Computed values

| Crystal | Symmetry | Case | Functional | Result | measured |
|---|---|---|---|---|---|
| Cr2 Nb6 Sn1 | Imm2 | -1.5% (001) biaxial strain | DFT (r2SCAN) | optical reflectance for 589 nm light 61.50 %; n(589 nm) 3.586; Im(ñ) at 589 nm 4.028; n(193 nm) 1.198; Im(ñ) at 193 nm 2.869 | - |
| CsCl-type zinc(II) oxide | - | - | SevenNet-0 (machine-learned potential) | volume per atom 9.7 A^3/atom | ZnO (P63mc): volume 11.80 Å³/atom (diffraction) |
| C10H10Cl2ZnN6O2 | P-1 | - | rVV10 | theoretical VBM–CBM gap 2.23 eV | - |
| Al1 Ga1 Mg1 Pd5 | I4mm | - | DFT (r2SCAN) | volume per atom 14.8 A^3/atom | - |
| SrCaTeO5 | Cm | - | hybrid DFT (HSE06) | theoretical direct gap Eg,dir 4.478 eV; hole effective mass (harmonic mean over directions) 3.324 m_e | - |
| Mn1 Ni1 Rh1 Ta1 | I-4m2 | - | DFT (PBEsol) | volume per atom 13.2 A^3/atom | - |
| Hg2SO4 (mercurous sulphate) | P2/c | uniaxially strained by -1.6% along [010] | r2SCAN+D3(BJ) | largest S–ligand distance in the first coordination shell 1.507 Å | - |
| Mn3VRh4 | Im-3m | - | HISS | theoretical VBM–CBM gap 0.00 eV | - |